Calculated properties

LiRb2Te2Tl [Ibam] was studied in HSE06 hybrid DFT, where its theoretical smallest valence-to-conduction band separation at the same k-point equals 1.83 eV, its theoretical electronic band gap Eg with SOC included equals 1.57 eV and its theoretical Eg^dir (with SOC) equals 1.68 eV.

CLu2O5 [Cmcm] was studied in r2SCAN meta-GGA, where its formation energy per atom equals -3.00 eV atom⁻¹.

Within r2SCAN meta-GGA, Cs3F8HgK3 [R-3m] is found to have a minimum Hg–F interatomic distance of 2.34 Å, a minimum K–F interatomic distance of 2.67 Å and a minimum Cs–F interatomic distance of 2.94 Å.

Within HSE06 hybrid DFT, Cs2RbBr3 [P-3m1] is found to have a theoretical E_gap of 5.54 eV.

Within r2SCAN meta-GGA, LuRh [Pm-3m] is found to have a bulk modulus B0 of 135 GPa.

Ba3In2Sb4 [Pnnm] was studied in r2SCAN+rVV10, where its mean Ba Bader volume equals 30.0 Å^3, its mean In Bader volume equals 27.9 Å^3 and its mean Sb Bader volume equals 48.4 Å^3.

Within r2SCAN meta-GGA, Rh2SbY5 [I4/mcm] is found to have a minimum Y–Rh interatomic distance of 2.89 Å and a minimum Y–Sb interatomic distance of 3.30 Å.

Within r2SCAN meta-GGA, Zr4Ru5Al [P4/mmm] is found to have an elastic modulus c11 of 362 GPa, an elastic modulus c12 of 107 GPa, an elastic modulus c13 of 109 GPa, an elastic modulus c33 of 383 GPa, an elastic modulus c44 of 69.8 GPa and an elastic modulus c66 of 80.9 GPa.

Within r2SCAN meta-GGA, Be2F8KMg [P-1] is found to have a total magnetic moment per atom of 0.08 μB/atom.

BrClPu [P3m1] was studied in r2SCAN+rVV10, where its minimum Pu–Cl interatomic distance equals 2.82 Å and its minimum Pu–Br interatomic distance equals 2.94 Å.

Within r2SCAN meta-GGA, VPt6Sb [P4/mmm] is found to have a reflectance at 450 nm of 61 %, a reflectance at 550 nm of 59 %, a reflectance at 633 nm of 59 % and a reflectance at 650 nm of 59 %.

CuCoPtS4 [Imma] was studied in GW (G0W0 from r2SCAN), where its theoretical E_gap equals 0.97 eV.

Ag2GeS4Sr [Pmn21] was studied in HSE06 hybrid DFT, where its theoretical smallest valence-to-conduction band separation at the same k-point equals 2.72 eV and its theoretical electronic band gap Eg with SOC included equals 2.33 eV. Measurements on Ag2GeS4Sr (tetragonal Ag2BaGeS4 type, I-42m) find a band gap of 1.73 eV (powder, diffuse reflectance).

Within r2SCAN+U, Bi2CrO6Zn [P1] is found to have a me* (DOS) of 1.9 m₀, a 300 K effective density of conduction-band states NC of 6.5e+19 per cm³, a spacing of the two lowest conduction bands in the spin channel of the CBM of 2.14 eV, an energy separation to the opposite-spin conduction band minimum of 1.61 eV, a hole eff. mass of 2.8 m₀ and a hole density-of-states effective mass of 3.1 m₀.

Within r2SCAN meta-GGA, AuInTi6 [Pm-3] is found to have a mean net atomic charge of Ti from Bader analysis of 0.71 e, a mean net atomic charge of Au from Bader analysis of -2.53 e and a mean net atomic charge of In from Bader analysis of -1.71 e.

Within r2SCAN+rVV10, Ag4GaTe5 [I4/m] is found to have a V/N of 24.3 Å³/atom.